First-principles data

compound & symmetry & theory & result & measured \\
\hline
Hf2TiN4 & Cmc21 & r²SCAN+rVV10 & density 9.91 g/cm³; energy above competing phases 31 meV/atom; cohesive energy 7.21 eV/atom; states at Fermi level 0.02 per eV per atom & - \\
Co$_{2}$MnSn & Fm-3m & r²SCAN & net moment 1.30 μB per atom & saturation moment per atom = 1.27 μB (saturation magnetisation) \\